Crystal; Space group; Case; Method; Remark; Result; measured
AlN; F-43m; (110) surface, 6.2 Å film; PBE+D3(BJ); -; ionisation energy 5.73 eV; AlN (P63mc): ionisation energy = 9.5 eV (air-exposed epitaxial film, unchanged after sputter and anneal, synchrotron ARUPS)
tetragonal BiSrS₂F; P4/nmm; nanosheet, 2 monolayers; rev-vdW-DF2; -; ionisation energy 5.42 eV; -
GaPO4; I-4; (100) surface, 7.4 Å film; WC; -; calculated E_gap 3.19 eV; bulk GaPO4 (P3121): band gap = 7.1 eV
tetragonal strontium diazenide (SrN₂); I4/mmm; -; r2SCAN; -; "near-Fermi-level density of states (DOS, window half-width ≈ 0.2 eV) 0.516 states/eV per atom; avg. Fermi velocity vF 5.017 10⁵ m/s"; -
orthorhombic InCd; Cmmm; (010) surface plane, 4.7-Å-thick slab; revPBE; -; electron work function 3.79 eV; -
low-temperature Ti₃Na₂Cl₈; -; V_Na⁰ center (site 1 of 2), supercell of 26 atoms; r2SCAN; -; "average outward displacement of the defect's nearest neighbors 0.025 Å; maximum atomic displacement in the host lattice 0.050 Å"; -
cubic gadolinium monoxide (GdO); F4̄3m; (110) surface plane, 5.7-Å-thick slab; r2SCAN; not the ground state; net magnetization 3.67 μ_B/atom; -
NaCl-type thallium(I) bromide; -; (110) surface plane, 13.9-Å-thick slab; HSE06@PBE; -; conduction band minimum below the vacuum level 2.72 eV; -
rhombohedral HgMgS₂; R3m; V_Hg⁰ center, pure-element reservoirs, 28-atom supercell; PBE; -; energy of formation 2.75 eV; -
cubic titanium orthosilicate (TiSiO₄); F4̄3m; V_Ti⁰ center, supercell of 24 atoms; PBEsol; -; "average outward displacement of the defect's nearest neighbors 0.131 Å; maximum atomic displacement in the host lattice 0.727 Å"; -
Sc2InAl2N5; Imm2; -; LDA; -; ΔHf -1.69 eV atom⁻¹; -
cubic zirconium nitride fluoride (ZrNF); F4̄3m; (110) surface plane, 5.5-Å-thick slab; PBE; -; conduction band minimum below the vacuum level 2.33 eV; -
triclinic Al₇Ni; P1̄; V_Ni⁰ center, supercell of 32 atoms; PBE; -; near-Fermi-level density of states (DOS, window half-width ≈ 0.4 eV) 0.400 states/eV per atom; -
orthorhombic ZrHfNi₂Co₂Si₄; C222; -; PBEsol; -; net magnetization 0.10 μ_B/atom; -
tetragonal Mg₄P₂Se; P4/mmm; V_Mg⁰ center (next to 2 P and 2 Se), pure-element reservoirs, 28-atom supercell; rSCAN; doubtful: it includes the strain energy of another functional's geometry; energy of formation 2.17 eV; -
Ti2CO; R-3m; P substituting for C, 1 in 7; PET-MAD-S 1.6 (machine-learned potential); -; energy of substitution 2.17 eV; -